In experiments on GaN (F-43m), the C11 is 285 GPa (4.7 K, picosecond acoustics). In experiments on GaN (F-43m), the Young's modulus is 293 GPa (film, Berkovich nanoindentation), the C12 is 149 GPa (film, 515 nm, 295 K, surface Brillouin scattering) and the C44 is 157.7 GPa (film, 515 nm, 295 K, surface Brillouin scattering). In experiments on GaN (P63mc), the shear modulus is 118 GPa and the Poisson's ratio is 0.183 (298 K). Calculations on zinc-blende gallium mononitride with r²SCAN yield an isotropic shear modulus μ (Hill approximation) of 112.7 GPa, a Young's modulus (Voigt–Reuss–Hill average) of 283.8 GPa, a C11 of 284.5 GPa, a C12 of 152.8 GPa, a C44 of 161.4 GPa and a Poisson's ratio (Voigt–Reuss–Hill average) of 0.260.